{"formula": "MgHgTe2", "sg": "Pmn21, no. 31", "case": "at 1 GPa", "xc": "r²SCAN", "atomic volume [Å^3/atom]": 33.8}
{"formula": "Ir2Ag5", "sg": "C2/m, no. 12", "xc": "HSE06", "DOS within ~0.2 eV of E_F [states/eV per atom]": 0.422}
{"formula": "Mg6GaAl", "sg": "Amm2", "xc": "r²SCAN", "remark": "doubtful", "DOS within ~0.2 eV of E_F [states/eV per atom]": 0.451}
{"formula": "ZrVAl2", "sg": "I4/mmm", "xc": "PET-MAD-S 1.6 (machine-learned potential)", "shear modulus (VRH average) [GPa]": 35.20, "VRH Young's modulus [GPa]": 96.48, "C11 [GPa]": 142.9, "C12 [GPa]": 137.0, "C13 [GPa]": 89.36, "C33 [GPa]": 198.4}
{"formula": "NiAu4Ag", "sg": "P4/mmm, no. 123", "xc": "PBEsol", "C33 [GPa]": 186.4, "C44 [GPa]": 58.27, "polycrystalline Poisson's ratio ν (Hill average)": 0.405, "longitudinal sound velocity v_l (polycrystalline) [km s⁻¹]": 3.585, "transverse sound velocity v_t of the polycrystalline aggregate [km s⁻¹]": 1.433, "Debye temperature from elastic constants [K]": 192.6}
{"formula": "MgTiGa2", "sg": "P4/mmm, no. 123", "case": "uniaxial strain ε = +0.8% along [001]", "xc": "LDA", "atomic volume [Å^3/atom]": 15.7}
{"formula": "LaAuSeTe", "sg": "R-3m, no. 166", "xc": "HSE06", "remark": "doubtful", "calculated energy band gap [eV]": 0.38}
{"formula": "In5AlP4As2", "sg": "P3m1", "case": "+0.8% biaxial strain in the (0001) plane", "xc": "r²SCAN", "ΔE vs. the undeformed cell [meV/atom]": 1.485, "mean biaxial stress (tension positive) [GPa]": 1.143}
{"formula": "Ta3NbS8", "sg": "R-3m, no. 166", "xc": "r2SCAN+D3(BJ)", "lowest optical phonon frequency at Γ (imaginary shown as negative) [cm^-1]": 87.82}
{"formula": "cubic InP", "sg": "F-43m, no. 216", "case": "[001], [110] shear strain component = +5.4%", "xc": "HSE06", "lowest optical phonon frequency at Γ (imaginary shown as negative) [cm^-1]": 294.0}
{"formula": "SrMn2F6", "sg": "P-31m, no. 162", "xc": "PBEsol", "remark": "without LO-TO splitting", "highest-frequency Γ mode without LO–TO splitting [cm^-1]": 414}
{"formula": "MgCuAl", "sg": "I4mm, no. 107", "case": "in the MgZnAl lattice", "xc": "SCAN", "remark": "doubtful", "⟨v_F⟩ [10⁵ m/s]": 10.29}
{"formula": "AlZr3", "sg": "P-6m2, no. 187", "xc": "MS-PBEl", "atomic volume [Å^3/atom]": 22.0, "experiment": "AlZr3 (Pm-3m): volume 21.18 Å³/atom (diffraction)"}
{"formula": "TaMo3", "sg": "Immm", "case": "+3% shear strain between [010] and [001]", "xc": "PBEsol", "DOS within ~0.2 eV of E_F [states/eV per atom]": 0.474, "⟨v_F⟩ [10⁵ m/s]": 7.372, "ΔE vs. the undeformed cell [meV/atom]": 6.637, "shear stress τ [GPa]": 4.516}
{"formula": "Co4Pt", "sg": "Immm", "case": "on the lattice of Co4Ni", "xc": "HSEsol", "remark": "doubtful: the cell isn't fully relaxed", "total magnetic moment per atom [Bohr magnetons per atom]": 1.65}
{"formula": "PdPtAgGa", "sg": "I4/mmm, no. 139", "case": "+2% (001) biaxial strain, out-of-plane dimension fixed", "xc": "MACE-MPA-0 (machine-learned potential)", "lowest optical phonon frequency at Γ (imaginary shown as negative) [cm^-1]": 60.82}